[SCAN+rVV10] rhombohedral double perovskite Ba2BiSbO6, at the lattice parameters of Sr2BiSbO6: calculated bandgap = 2.39 eV
[r²SCAN] tetragonal intermetallic AlPt [P4/mmm, No. 123]: mean atomic volume = 14.4 Å3/atom
[GGA-PBEsol] monoclinic strontium phosphide (SrP4) [P21/c, No. 14]: mean atomic volume = 24.7 Å3/atom
[HSE] orthorhombic ordered PbGe0.25Sn0.75 [Amm2, No. 38], biaxially strained by -1.6% in the (010) plane: calculated bandgap = 0.00 eV
[r²SCAN] orthorhombic gold aluminum oxide (AuAlO2) [Pna21, No. 33]: hole conductivity effective mass (directional harmonic mean) = 1.247 m_e
[HSE] Zn2STe [P3m1], +1.2% biaxial strain in the (11-20) plane: length of lattice vector a = 4.123 angstrom, lattice parameter c = 20.35 angstrom, density = 4.880 g/cc, mean nearest-neighbor separation = 2.453 angstrom, shortest bond length from S to its first coordination sphere = 2.352 angstrom, maximum distance from S to its first-shell neighbors = 2.485 angstrom
[r²SCAN] trigonal intermetallic Au2AgSn2 [P-3m1, No. 164]: mean atomic volume = 22.5 Å3/atom
[HSE] orthorhombic intermetallic AgCoIn2Bi2 [F222, No. 22] (remark: doubtful: it relaxed to a cell whose proportions differ from the given one's by over 8%; without LO-TO splitting): highest-frequency Γ mode without LO–TO splitting = 158 cm⁻¹
[GGA-PBEsol] Ni3Zn [Pm-3m], on the lattice of Ni3Al (remark: without LO-TO splitting): highest-frequency Γ mode without LO–TO splitting = 286 cm⁻¹
[AM05] rhombohedral tin zirconium bromide (SnZrBr6) [R-3, No. 148]: bulk modulus K = 11 GPa
[r²SCAN] trigonal ordered MgSe0.5Te0.5 [P3m1, No. 156], biaxially strained by -1.5% in the (0001) plane: E(ε) − E(0) = 3.224 meV atom⁻¹, avg. in-plane stress (+ = tension) = -1.165 GPa
[HSE] BaSrPd2P2 [P-3m1]: DOS within ~0.2 eV of EF = 0.272 states/eV per atom
[rVV10] PbO [Pnma], -2% biaxial strain in the (100) plane: calculated bandgap = 1.56 eV; vs experimental value: unstrained PbO (phase not stated): band gap 2.8 eV
[evGW0@r²SCAN] orthorhombic lead mercury sulfide (PbHg4S5) [Imm2, No. 44]: calculated bandgap = 1.32 eV
[r²SCAN] NbRuIr [P63/mmc]: electrical resistivity at 300 K = 26.7 μΩ cm
[PBEsol+D3(BJ)] trigonal HgCdSTe [P3m1, No. 156]: mean atomic volume = 28.4 Å3/atom
[PET-OMat-S (machine-learned potential)] HfNbSn [I4mm] (remark: without LO-TO splitting): highest-frequency Γ mode without LO–TO splitting = 181 cm⁻¹
[r²SCAN] MgSc2O4 [Imma] (remark: without LO-TO splitting): highest-frequency Γ mode without LO–TO splitting = 704 cm⁻¹
[r²SCAN] orthorhombic intermetallic MgSc2Pt2 [Immm, No. 71]: DOS within ~0.2 eV of EF = 0.697 states/eV per atom, polarization-averaged intraband plasma energy = 4.306 eV, bulk resistivity × MFP, directional mean = 12.24 10⁻¹⁶ Ω m²
[r²SCAN] WPt2 [Immm]: mean atomic volume = 15.2 Å3/atom
[HISS] arsenopyrite-type IrN2, biaxially strained by +1.2% in the (010) plane: calculated Eg^dir = 2.161 eV, E(ε) − E(0) = 8.484 meV atom⁻¹, avg. in-plane stress (+ = tension) = 12.39 GPa
[WC] Cr3Si-type Mo3Sn: E_form = 0.00 eV per atom
[HSE] rhombohedral scandium carbide (Sc3C2) [R-3m, No. 166]: lowest zone-centre optic mode frequency (negative when imaginary) = 130.1 cm⁻¹
[MVS] tetragonal indium telluride (In2Te5) [I4/m, No. 87]: electron band mass = 0.36 m_e
[GGA-PBEsol] orthorhombic strontium magnesium carbide (SrMgC4) [Cmmm, No. 65]: hole conductivity effective mass (directional harmonic mean) = 1.267 m_e
[r²SCAN] rhombohedral zirconium platinum nickel germanide (Zr4Pt3NiGe4) [R3m, No. 160]: E_form = -1.04 eV per atom
[HSE] orthorhombic hafnium niobium nitride (Hf2Nb2N3) [Imm2, No. 44]: calculated bandgap = 0.00 eV
[HSE] orthorhombic In3Ga2P3As2 [Imm2, No. 44]: mean atomic volume = 24.5 Å3/atom
[rVV10] Ta3NbCo4Ge4 [P-43m], -0.5% uniaxial strain along [110]: mean atomic volume = 15.9 Å3/atom
[GGA-PBEsol] MgGeO3 ilmenite: calculated bandgap = 3.92 eV; vs experimental value: MgGeO3 (Pbca): optical gap 5.68 eV (polycrystal, 295 K, diffuse reflectance)
[HSE06+D3(BJ)] orthorhombic SO2 [P212121, No. 19]: calculated bandgap = 4.32 eV
[HSE] monoclinic Cu2Sc2STe3 [C2, No. 5], +1.5% biaxial strain parallel to (100), zero out-of-plane strain: calculated bandgap = 0.56 eV